Task: estimate the PBE0@PBE result for a 2D sheet of GaTe.
Answer: ionization energy 6.02 eV

Q: What does LDA give for rhombohedral FePd (space group #166) (biaxial ε<sub>∥</sub> = -3%, (0001) plane)?
A: The net moment is 1.52 μB/atom.
Experimentally, unstrained FePd (disordered fcc, Fm-3m) has a saturation moment per atom of 1.5 μB (298 K, atomically disordered).

Q: What does LDA give for NiAs-type NiTe (space group #194) (biaxial ε<sub>∥</sub> = -1%, (0001) plane)?
A: The volume is 17.5 Å³/atom.
Measurements on unstrained NiTe (P63/mmc) find a volume of 18.15 Å³/atom (diffraction).

Q: What does PBEsol give for monoclinic OS<sub>3</sub>Tl<sub>2</sub>Y<sub>2</sub> (space group #6) (biaxial ε<sub>∥</sub> = +1%, (001) plane)?
A: The hole mass (harmonic mean over directions) is 0.413 m_e, the energy relative to the unstrained cell is 1.483 meV/atom and the mean in-plane stress, positive in tension is 1.075 GPa.

Q: What does r2SCAN give for monoclinic B<sub>4</sub>InSb<sub>5</sub> (space group #8)?
A: The volume is 20.9 Å³/atom.

Q: What does PBEsol give for a 2D sheet of ClFeO (remark: not the ground state)?
A: The energy of formation is -0.96 eV/atom.

Q: What does r2SCAN give for B6N5P (space group Cm) (+1% biaxial strain in the (010) plane)?
A: The lattice constant a is 10.09 Å, the lattice constant b is 2.650 Å, the lattice constant c is 6.484 Å, the density is 3.308 g/cm³, the mean distance to the nearest neighbour is 1.609 Å and the shortest distance from P to its first shell of neighbours is 1.797 Å.

Q: What does PBE give for ReVS₄ (space group P3̄m1, #164) (remark: doubtful: it includes the strain energy of another functional's geometry)?
A: The energy of formation is -0.63 eV/atom.

Task: estimate the HSE06 result for a sheet of CuClBr.
Answer: net moment 0.33 μB/atom

Q: What does MS2 give for cubic I<sub>3</sub>PbTl (space group #221)?
A: The lowest optical phonon at the zone centre (negative if imaginary) is -40.02 cm⁻¹.

Task: estimate the PBEsol result for TiTaSiGe (space group Pmm2) (-0.8% biaxial strain in the (010) plane).
Answer: longest distance from Ta to its first shell of neighbours 3.100 Å and strain normal to the (010) plane 0.835 %

Q: What does r2SCAN give for rhombohedral Al<sub>2</sub>S<sub>3</sub> (space group #167)?
A: The computed band gap is 2.89 eV.
As measured, Al2S3 (α, P61) has a band gap of 4.1 eV (300 K).

Q: What does PBE give for Li6Hf2S7 (space group C2/c)?
A: The mean distance from the S site to its 6 nearest neighbours is 2.565 Å.

Q: What does rVV10 give for orthorhombic GeHfO<sub>8</sub>Ti<sub>2</sub> (space group #25)?
A: The volume is 11.4 Å³/atom.

Q: What does RPBE give for monoclinic CdPb<sub>6</sub>Se<sub>8</sub>Zn (space group #10)?
A: The mean electron mass is 0.22 m_e.

Task: estimate the PBE result for cubic Li3Bi (space group Fm-3m) (-1.2% biaxial strain in the (001) plane).
Answer: hole mass (harmonic mean over directions) 0.215 m_e, energy relative to the unstrained cell 0.620 meV/atom and mean in-plane stress, positive in tension -0.431 GPa

Q: What does MACE-MPA-0 (machine-learned potential) give for rock-salt GaAs (space group Fm-3m)?
A: The longitudinal speed of sound in a polycrystal is 4.383 km/s, the transverse speed of sound in a polycrystal is 2.365 km/s and the elastic Debye temperature is 294.7 K.
In experiments on GaAs (F-43m), the longitudinal speed of sound is 5.12 km/s, the transverse speed of sound is 3.35 km/s (300 K) and the Debye temperature is 345 K.

Task: estimate the PBEsol result for trigonal GaLiS<sub>2</sub> (space group #164) (biaxial ε<sub>∥</sub> = -1.5%, (0001) plane).
Answer: lowest optical phonon at the zone centre (negative if imaginary) 156.2 cm⁻¹, mean electronic relative permittivity 7.465 and long-wavelength refractive index (mean over directions) 2.732

Q: What does HSE06 give for orthorhombic LiO<sub>3</sub>Ta (space group #38)?
A: The computed band gap is 4.17 eV.
In the lab, LiO3Ta (R3c) shows a band gap of 4.8 eV.

Q: What does PBE give for AlTaO4 (space group R-3m)?
A: The computed smallest direct gap is 1.781 eV.

Task: estimate the TPSS result for monoclinic ordered Si<sub>2.5</sub>Ge<sub>0.5</sub>N<sub>4</sub> (space group #6) (biaxial ε<sub>∥</sub> = +1.5%, (001) plane).
Answer: computed band gap 3.99 eV

Task: estimate the r2SCAN result for orthorhombic Ge<sub>4</sub>S<sub>2</sub>SeTe (space group #47).
Answer: energy of formation -0.05 eV/atom

Q: What does r2SCAN give for monoclinic Ge<sub>2</sub>N<sub>4</sub>Si (space group #9) (-3% strain applied along the [010] axis) (remark: without LO-TO splitting)?
A: The top optical phonon is 929 cm-1.

Q: What does HSE06 give for InGaN2 (space group P3m1)?
A: The computed smallest direct gap is 1.441 eV.
Experiment gives In0.5Ga0.5N (alloy, wurtzite, P63mc) a band gap of 1.75 eV (film, 295 K, optical absorption).